ordered Ta$_{0.5}$Nb$_{0.5}$WC in Pm by LDA → calculated VBM–CBM gap 0.00 eV
ZnCuPdLa in R3m by HSE06 → D(E) averaged from about 0.2 eV below to about 0.2 eV above E$_F$ 0.471 states/eV per atom, Fermi velocity averaged over the Fermi surface 6.001 10⁵ m/s, G$_H$ 28.26 GPa, Young's modulus (Voigt–Reuss–Hill average) 75.11 GPa, second-order elastic constant C$_{11}$ 125.6 GPa, second-order elastic constant C$_{12}$ 58.97 GPa
Cd3Zn3Te5Se in Cm by rVV10 → bulk modulus B 33 GPa
FeB-type TiSi in Pnma by LDA → D(E) averaged from about 0.2 eV below to about 0.2 eV above E$_F$ 0.317 states/eV per atom
ordered ZnSe$_{0.25}$S$_{0.5}$Te$_{0.25}$ in I$\bar{4}$ by r²SCAN → a-axis lattice constant 5.643 angstrom, length of lattice vector c 11.25 angstrom, volumetric mass density 4.934 g/cc, average nearest-neighbor distance 2.396 angstrom, distance from sulfur to the closest atom in its first coordination shell 2.347 angstrom, distance from S to its farthest first-shell neighbor 2.361 angstrom
ZnPdYGe$_2$ in I$\bar{4}$m2 by HSE06 → D(E) averaged from about 0.2 eV below to about 0.2 eV above E$_F$ 0.166 states/eV per atom, G$_H$ 55.69 GPa, Young's modulus (Voigt–Reuss–Hill average) 142.3 GPa, second-order elastic constant C$_{11}$ 173.1 GPa, second-order elastic constant C$_{12}$ 59.68 GPa, second-order elastic constant C$_{13}$ 75.95 GPa
RuNbSi in I4mm by r2SCAN+D3(BJ)-ATM → formation energy -0.58 eV/atom
CdCa$_2$IBr$_5$ in Cm by HSE06+D3(BJ) → calculated E$_g$^dir 3.967 eV
rubidium iodate (RbIO$_3$) in R3m by r2SCAN+D4 → atomic volume 18.4 Å³ per atom [experiment: RbIO3 (Pm-3m): volume = 18.47 Å³/atom (diffraction)]
CaClI in C2/m, -3% strain applied along the [001] axis by GW (G0W0 from HSE06) → calculated VBM–CBM gap 6.87 eV
RaLi$_4$Sb$_2$ in R$\bar{3}$m, biaxial ε$_∥$ = -1%, (0001) plane by HSEsol (remark: without LO-TO splitting) → maximum zone-center phonon frequency (no LO-TO splitting) 383 cm^-1
AuPtRhSc in Pmmm by HISS → lowest zone-centre optic mode frequency (negative when imaginary) 96.47 cm^-1
RhNiLa$_2$Ge$_6$ in Amm2 by r²SCAN → formation energy -0.72 eV/atom
ordered AgBTe$_{0.5}$Se$_{1.5}$ in C2 by PBEsol (remark: doubtful: the cell and its end members may not have kept one structure) → ΔH$_{mix}$ relative to AgBSe$_2$ (I$\bar{4}$2d) and AgBTe$_2$ (I$\bar{4}$2d) 6.295 meV atom⁻¹
CaBi2SnO6 in R3, +0.5% uniaxial strain along [11-20] by HSE06 → calculated VBM–CBM gap 4.33 eV
PbCs$_2$Cl$_2$At$_2$ in I4/mmm by r²SCAN → a-axis lattice constant 5.732 angstrom, length of lattice vector c 19.48 angstrom, volumetric mass density 5.001 g/cc, average nearest-neighbor distance 3.246 angstrom, distance from cesium to the closest atom in its first coordination shell 3.773 angstrom, distance from Cs to its farthest first-shell neighbor 4.138 angstrom
nickel germanide (NiGe) in P4/nmm, biaxial ε$_∥$ = -4.5%, (110) plane by PET-MAD-S 1.6 (machine-learned potential) → E$_{strain}$ 63.04 meV atom⁻¹, mean biaxial stress (tension positive) -19.43 GPa
NaLaOTe in P4/nmm by SevenNet-l3i5 (machine-learned potential) → formation energy -2.17 eV/atom
HfZrTiTe6 in P312 by LDA → D(E) averaged from about 0.4 eV below to about 0.4 eV above E$_F$ 0.464 states/eV per atom
PdNiVTi$_5$ in Pmm2, biaxial ε$_∥$ = +4.5%, (100) plane by r²SCAN → atomic volume 15.8 Å³ per atom
CdSb$_2$S$_4$ in C2/m by vdW-DF-C09 → formation energy -0.55 eV/atom
WZr$_2$Ge$_2$Si$_4$ in C222, in the Ta$_2$WGe$_2$Si$_4$ lattice by BEEF-vdW → calculated VBM–CBM gap 0.00 eV
ordered TaZr$_{0.5}$Ti$_{0.5}$N$_2$ in Cmmm by LAK (remark: doubtful: the k-mesh, or the interpolation on it, may be too coarse) → D(E) averaged from about 0.2 eV below to about 0.2 eV above E$_F$ 0.377 states/eV per atom
GaSb$_3$STe$_5$ in R3m by TASK → D(E) averaged from about 0.2 eV below to about 0.2 eV above E$_F$ 0.058 states/eV per atom